Simulation summary

MACE-MPA-0 (machine-learned potential) gives Nb2CN in R-3m a V/N of 11.2 Å3/atom. PBEsol gives Pb5SnSe6 in C2/m a calculated VBM–CBM gap of 0.00 eV. LDA gives a sheet of ScSbSeTe2 (two layers, turned 180°, Se over a deeper Te) (remark: doubtful) a CBM depth below vacuum of 5.56 eV. LDA (VWN) predicts that an atomically thin sheet of cadmium chloride (CdCl2) (180°-twisted bilayer, Cl-on-Cd stacking) has a calculated minimum vertical band gap of 3.503 eV. PBEsol gives In2BiSbS4 in C2/m a formation energy per atom of -0.34 eV per atom. PET-OMat-S (machine-learned potential) predicts that ditungsten nitride (W2N) in R-3m has a V/N of 12.2 Å3/atom. r2SCAN+D3(BJ) gives a sheet of Al2GeI2 an E_vac − E_F of 4.48 eV. rev-vdW-DF2 predicts that HfZrS2SeTe in Cm (1/1 superlattice) has a N(E) within ~0.4 eV of E_F of 0.201 states/eV per atom. r2SCAN+D4 gives an atomically thin sheet of In2SeS a calculated VBM–CBM gap of 2.20 eV. PBE predicts that Sc2NbVSi4 in Pm (1/1 superlattice) has a V/N of 16.1 Å3/atom. r²SCAN gives HfSnCO in R3m a formation energy per atom of -1.29 eV per atom. PBE+D3(BJ) gives an atomically thin sheet of indium sulfide (In2S3) (180°-twisted bilayer, S-on-In stacking) an ionization potential (IP) of 6.74 eV. PBE predicts that CuAgGa2O4 in P3m1 (1/1 superlattice) (remark: doubtful: it includes the strain energy of another functional's geometry) has a formation energy per atom of -0.92 eV per atom. rev-vdW-DF2 gives ThGeTe in I4/mmm a calculated VBM–CBM gap of 0.00 eV. PW91 gives TaWSiGe in Pmm2 (1 + 1 superlattice) a N(E) within ~0.4 eV of E_F of 0.489 states/eV per atom. LDA predicts that Hg2SeS in P3m1 (remark: doubtful: it includes the strain energy of another functional's geometry) has a formation energy per atom of -0.25 eV per atom. PBEsol gives In6PNAs4 in Pmm2 (1 + 1 superlattice) (remark: doubtful) a Debye temperature Θ_D from the average sound velocity of 256.7 K. WC predicts that wurtzite HgSe in P63mc has a V/N of 29.4 Å3/atom. When HgSe (F-43m) is measured, the volume is 27.98 Å³/atom (diffraction). PBE gives Fe2CuPtNi4 in P2/m (2/2 superlattice) an avg. distance from Pt to its 12 NNs of 2.594 angstrom and an avg. distance from Cu to its 12 NNs of 2.551 angstrom. LAK predicts that germanium carbide (GeC) in P-6m2 has an electron effective mass of 0.42 m₀. PBEsol gives PbSiCSn in Pmn21 a formation energy per atom of 0.25 eV per atom. PBE predicts that Pb2Sn2S2TeSe in Pmm2 (2/2 superlattice) has a formation energy per atom of -0.41 eV per atom. PBE+D3(BJ) gives a sheet of Sb2SeTe2 (two layers, parallel, Te over Se) a lattice parameter a of 4.156 angstrom, an average nearest-neighbour interatomic distance of 2.947 angstrom, a distance between the outermost atomic planes of 18.14 angstrom and a center-to-center interlayer distance of 10.85 angstrom. r2SCAN+D3(BJ) predicts that CsAuO in Cmcm has a V/N of 29.8 Å3/atom. In experiments on CsAuO (I4/mmm), the volume is 26.54 Å³/atom (diffraction).